Computed values

monoclinic SiSH2 (Cm) | r2SCAN+rVV10 (remark: without LO-TO splitting) | highest-frequency Γ mode without LO–TO splitting: 4377 cm-1
half-Heusler TiIrAs | DFT (PBEsol) | single-crystal elastic constant C44: 80.63 GPa | Poisson's ratio (Voigt–Reuss–Hill average): 0.343 | polycrystalline P-wave velocity: 5.146 km/s | polycrystalline shear wave velocity: 2.518 km/s | Debye temperature from elastic constants: 327.9 K
tetragonal Ag2InAlSe4 (I-4) | PET-OMat-S (machine-learned potential) | formation energy: -0.53 eV/atom
monoclinic MoWS2Se2 (Cm) | SCAN+rVV10 | theoretical min. direct gap: 1.592 eV [experimental value: MoWS2Se2 (alloy, P63/mmc): optical gap = 1.74 eV (nanostructure, UV-Vis absorbance)]
cubic RuCoAl2 (Fm-3m) | DFT (PBEsol) | electron-phonon coupling parameter: 0.169 | electronic mean free path ℓ at 300 K: 20.99 nm
monoclinic GaIn3P3Sb (Cm) | r2SCANh | atomic volume: 26.2 Å3/atom
zircon-type LuPO4, -1.5% [001] uniaxial strain | DFT (r2SCAN) (remark: without LO-TO splitting) | highest-frequency Γ mode without LO–TO splitting: 1076 cm-1 [experimental value: unstrained LuPO4 (I41/amd): highest zone-centre phonon = 1067 cm⁻¹ (295 K, micro-Raman)]
rhombohedral Al2PAs (R3m), +0.75% (0001) biaxial strain | PET-OMat-S+D3(BJ) (machine-learned potential) | energy difference ΔE with respect to the unstrained lattice: 1.339 meV per atom | mean in-plane stress σ_∥ (positive = tensile): 1.302 GPa
monoclinic LiO8 (Cm), at a pressure of 6 GPa | PET-OMAD-S (machine-learned potential) | atomic volume: 9.2 Å3/atom
ZrGe (F-43m) | HISS+SOC | theoretical band gap: 0.66 eV [experimental value: ZrGe (Pnma): band gap = 0 eV (metallic, no gap)]
cubic ZrPtNi4 (F-43m), at a pressure of 2.5 GPa | HSE03 | frequency of the lowest Γ-point optical mode (negative values denote imaginary frequencies): 128.3 cm-1
Ti3SeS (Cmcm) | DFT (PBEsol) | atomic volume: 17.2 Å3/atom
monoclinic BaSr2NiO4 (C2/c) | rigid-ion Morse (force field) | incompressibility: 67 GPa
monoclinic Ba2SnO4 (P21/m), at a pressure of 4 GPa | DFT (r2SCAN) (remark: without LO-TO splitting) | highest-frequency Γ mode without LO–TO splitting: 695 cm-1
monoclinic InGa2SbAs2 (Cm) | PET-OMat-S (machine-learned potential) | G_Hill: 29.49 GPa | E_Hill: 73.89 GPa | Poisson's ratio (Voigt–Reuss–Hill average): 0.253 | empirically estimated Vickers hardness: 4.453 GPa | polycrystalline P-wave velocity: 4.118 km/s | polycrystalline shear wave velocity: 2.368 km/s
triclinic Sn3PtS4Se2Te2 (P1) | HSE06+D3(BJ) | theoretical band gap: 1.04 eV
CsTaO3 (Pm-3m) | DFT (LDA) | theoretical min. direct gap: 1.765 eV
MgTa2O6 (P42/mnm), -0.8% uniaxial strain along [110] | hybrid DFT (HSE06) | theoretical band gap: 4.48 eV [experimental value: unstrained MgTa2O6 (P42/mnm): band gap = 4.28 eV (absorption edge in optical transmission)]
orthorhombic CaCd2PdPt (Cmcm) | r2SCAN+rVV10 (remark: doubtful) | electronic density of states near the Fermi level (within about 0.2 eV): 0.315 states/eV per atom
trigonal Ba2H3Br (P-3m1) | DFT (r2SCAN) | frequency of the lowest Γ-point optical mode (negative values denote imaginary frequencies): 69.77 cm-1 | mean high-frequency relative permittivity: 3.932 | polarization-averaged long-wavelength refractive index: 1.983
Cs2Mg3Zr2S8 (P-1) | MACE-MPA-0+D3(BJ) (machine-learned potential) | atomic volume: 26.7 Å3/atom
chalcostibite CuSbS2 (Pnma), at 6 GPa | DFT (r2SCAN) (remark: without LO-TO splitting) | highest-frequency Γ mode without LO–TO splitting: 379 cm-1 [experimental value: CuSbS2 (orthorhombic chalcostibite, Pnma): highest zone-centre phonon = 332 cm⁻¹ (film, Raman spectroscopy)]
BaRhAsO6 (P312) | optPBE-vdW | G_Hill: 39.55 GPa | E_Hill: 104.5 GPa | single-crystal elastic constant C11: 198.3 GPa | single-crystal elastic constant C12: 100.7 GPa | single-crystal elastic constant C13: 54.09 GPa | single-crystal elastic constant C33: 113.9 GPa
trigonal La3TeS2 (P-3m1) | DFT (PBEsol) | electronic density of states near the Fermi level (within about 0.2 eV): 0.585 states/eV per atom | G_Hill: 36.55 GPa | E_Hill: 94.83 GPa | single-crystal elastic constant C11: 125.3 GPa | single-crystal elastic constant C12: 43.35 GPa | single-crystal elastic constant C13: 65.01 GPa
tetragonal NbPdZn2 (P4/mmm) | DFT (PBEsol) (remark: doubtful: it relaxed to a cell whose proportions differ from the given one's by over 8%) | electronic density of states near the Fermi level (within about 0.2 eV): 0.401 states/eV per atom | mean Fermi velocity ⟨v_F⟩: 4.986 10⁵ m/s | G_Hill: 52.43 GPa | E_Hill: 142.0 GPa | single-crystal elastic constant C11: 243.4 GPa | single-crystal elastic constant C12: 100.2 GPa
trigonal Al2AsSb (P3m1), at a pressure of 1.5 GPa | DFT (r2SCAN) | atomic volume: 25.5 Å3/atom
Sc3CuIn3Si2 (P-62m) | BEEF-vdW | electronic density of states near the Fermi level (within about 0.2 eV): 0.599 states/eV per atom
cubic YRhTe (F-43m), -1.6% (111) biaxial strain | DFT (LDA) | atomic volume: 21.3 Å3/atom
Ru2Ni2Co (Immm) | DFT (PBEsol) | formation energy: 0.12 eV/atom
Hf2PdIn (P4/mmm) | WC | electronic density of states near the Fermi level (within about 0.2 eV): 0.760 states/eV per atom | mean Fermi velocity ⟨v_F⟩: 3.928 10⁵ m/s
tetragonal SrTa2O6 (P4/mmm) | G0W0+BSE | refractive index at 589 nm including excitonic effects: 2.316
rhombohedral Ba2CaZn3O3S3 (R3), -1.5% (0001) biaxial strain | MACE-MPA-0 (machine-learned potential) | atomic volume: 20.2 Å3/atom